Calculated properties

With MACE-MPA-0 (machine-learned potential), we obtain for Hf2TiTaN4 (P2/m) a volume per atom of 10.9 Å³ per atom. Calculations on SnZnTe2 (tin zinc telluride) (I4/mcm) with PET-OMAD-S (machine-learned potential) yield a volume per atom of 25.7 Å³ per atom. Calculations on MgGeN2 (R3m) with AM05 yield a volume per atom of 12.3 Å³ per atom. Calculations on Gd2NiB10 (gadolinium nickel boride) (Pbam) with PBE+U yield a volume per atom of 9.9 Å³ per atom. Calculations on Sn4Se5S3 (Cm) (+2% biaxial strain in the (010) plane) with GGA-PBEsol yield a volume per atom of 26.0 Å³ per atom. Calculations on TiCoSi (P-62m) (+0.75% uniaxial strain along [0001]) with GGA-PBEsol yield a volume per atom of 12.7 Å³ per atom. With MACE-MPA-0 (machine-learned potential), we obtain for Ni5Au2 intermetallic (C2/m) (biaxial ε∥ = -3%, (001) plane) a volume per atom of 12.6 Å³ per atom. Calculations on SiO2 (Fddd) (+1% biaxial strain in the (001) plane) with BLYP yield a volume per atom of 14.5 Å³ per atom. As measured, unstrained SiO2 (P3121) has a volume of 12.58 Å³/atom (diffraction). Calculations on Ge5Sn (I-4m2) with GFN1-xTB (tight binding) yield a volume per atom of 25.5 Å³ per atom. With MACE-MPA-0 (machine-learned potential), we obtain for BaCaC2O6 (R-3m) a volume per atom of 14.7 Å³ per atom. As measured, BaCaC2O6 (P21) has a volume of 13.45 Å³/atom (diffraction). Calculations on alpha-Sn (Fd-3m) with GGA-PBE yield a volume per atom of 36.8 Å³ per atom. When it is measured, the volume is 34.19 Å³/atom (diffraction). With PET-OMat-S (machine-learned potential), we obtain for BaAl2PbO6 (barium aluminum lead oxide) (P4/mmm) (at a pressure of 1.5 GPa) a volume per atom of 11.6 Å³ per atom.